Computed values

KLaZr2O6 in I-42m, -3.6% biaxial strain in the (001) plane by SevenNet-l3i5 (machine-learned potential) → volume 13.7 Å³ per atom
wurtzite SiGe in P6_3mc, No. 186 by revPBE → energy of formation 0.05 eV per atom
CdZnSc4O8 in F-43m, No. 216, strained +3% in shear between [110] and [001] by PET-OMAD-S+D3(BJ) (machine-learned potential) → energy relative to the unstrained cell 2.586 meV/atom, shear stress 2.282 GPa
Hg3Sb in Pmmm, No. 47, 4 GPa by DFT (PBEsol) → volume 22.9 Å³ per atom
rutile SnO2 in P42/mnm by DFT (r2SCAN) → volume 12.1 Å³ per atom [observed: volume 11.91 Å³/atom (diffraction)]
KCuH3 in I4/mcm, -2.4% uniaxial strain along [110] by PET-OMat-S+D3(BJ) (machine-learned potential) → lowest optical phonon at the zone centre (negative if imaginary) 95.94 cm⁻¹
BaTiO3 in Amm2 by PBEsol+U → mean electron mass 0.83 electron masses [observed: BaTiO3 (phase not stated): electron mass 10 m_e (smallest effective mass, slightly oxygen-deficient)]
AgCu2Al3 in Fmm2, No. 42, (001) in-plane biaxial strain of +1.6% by PET-OMat-S (machine-learned potential) → volume 15.4 Å³ per atom
Ag3Cd in P6_3/mmc, No. 194, [0001] axis strained uniaxially by +0.75% by DFT (PBE) → calculated band gap 0.00 eV
cubic strontium titanium oxide by RPBE → calculated band gap 1.82 eV [observed: band gap 3.2 eV (298 K)]
hcp molybdenum by WC (remark: doubtful: it includes the strain energy of another functional's geometry) → energy relative to the bcc structure 442.7 meV/atom
MnFePtNi in Pmmm, No. 47, [100] axis strained uniaxially by -3% by DFT (PBE) → net moment 1.83 μB per atom
Sc4Te2Se in R-3m, No. 166, (0001) in-plane biaxial strain of -3% by DFT (LDA) → density of states within about 0.2 eV of the Fermi level 0.940 states/eV per atom
SnS2 in I-42d, +2.4% biaxial strain in the (001) plane, other dimensions held by HSE06@PBE → calculated smallest direct gap 2.876 eV [observed: unstrained SnS2 (P-3m1): smallest direct gap 2.88 eV (optical measurement)]
Ir2NiGe2Si in P3m1, No. 156 by MACE-MPA-0 (machine-learned potential) → volume 14.8 Å³ per atom
Sr2TiSnO6 in P4mm, No. 99 by GW (G₀W₀@PBEsol) → calculated smallest direct gap 5.354 eV
InGa3O6 in Cm by HSE06@PBE → calculated smallest direct gap 3.635 eV [observed: In0.5Ga1.5O3 (alloy, monoclinic beta-Ga2O3 type (dominant), C2/m): band gap 4.55 eV (film)]
Cu2InGaO4 in Pmma, No. 51, uniaxial [001] strain of +4.5%, laterally clamped by DFT (PBE) → calculated band gap 0.17 eV
γ''-iron mononitride, ε_biax = +1.5% in the (001) plane, all other strains zero by DFT (PBE) (remark: without LO-TO splitting) → top optical phonon 604 cm⁻¹
AgBiNCl in R3m, No. 160, 0.5 GPa by rev-vdW-DF2 → volume 19.4 Å³ per atom
NaLiNb2Se6 in R32 by DFT (PBE) → density 4.829 g/cm³, mean distance to the nearest neighbour 2.585 Å, lattice constant a 6.934 Å, lattice constant c 17.09 Å, mean distance from the Se site to its first shell of neighbours 2.576 Å
cobalt monoselenide (CoSe) in P6_3/mmc, No. 194, 3 GPa by PBE+SOC → density of states within about 0.2 eV of the Fermi level 0.882 states/eV per atom, mean Fermi velocity 3.525 10⁵ m/s
Ge2ZrTiO6 in P4mm, No. 99 by DFT (PBEsol) → mean electron mass 0.44 electron masses
zirconium monosilicide (ZrSi) in Cmcm, No. 63 by revTPSS (remark: doubtful: it includes the strain energy of another functional's geometry) → energy of formation -0.53 eV per atom [observed: ZrSi (FeB type, Pnma): formation enthalpy -37 kcal/mol, or -0.802 eV/atom (298 K)]